Computed values

## KLiSe [P-6m2]
WC results
lowest Γ-point phonon frequency excluding acoustic modes (imaginary reported as negative): 104.9 1/cm

## monoclinic O4Sc5Y3 [#5]
HSEsol results
computed VBM–CBM gap: 0.00 eV

## CaZn3S4 [Amm2]
SevenNet-0 (machine-learned potential) results
lowest Γ-point phonon frequency excluding acoustic modes (imaginary reported as negative): 62.31 1/cm

## tetragonal AsCa4ClS2 [#139]
r²SCAN results
static relative permittivity: 12.0

## InNbO4 [Pnc2]
HSE06 results
computed VBM–CBM gap: 4.90 eV

## orthorhombic K2PtS2 [#71], biaxially strained by +3% in the (010) plane, cell otherwise fixed
r²SCAN results
E_strained − E_unstrained: 14.89 meV per atom
average of the two in-plane principal stresses (tension taken as positive): 3.101 GPa

## monoclinic Li3O4Ta [#12]
r²SCAN results
remark: doubtful: two programs disagree under PBEsol
static relative permittivity: 35.3

## monoclinic CsIr3Rb2Se6 [#8]
optB88-vdW results
computed VBM–CBM gap: 0.95 eV

## SrAl2Te4 [P4/nbm], -3% biaxial strain in the (110) plane
PBEsol results
remark: doubtful
mean clamped-ion dielectric constant: 8.317
n_avg (long-wavelength limit, mean over directions): 2.884

## SrAgBi [I41md]
HSE06 results
V/N: 31.8 Å3/atom
experiment: SrAgBi (P63/mmc): volume 29.10 Å³/atom (diffraction)

## Zn2PtO4 [Cmmm]
r²SCAN results
formation energy from the elements: -1.15 eV atom⁻¹

## Ga6P3SbAs2 [Cm]
HSEsol results
computed VBM–CBM gap: 1.02 eV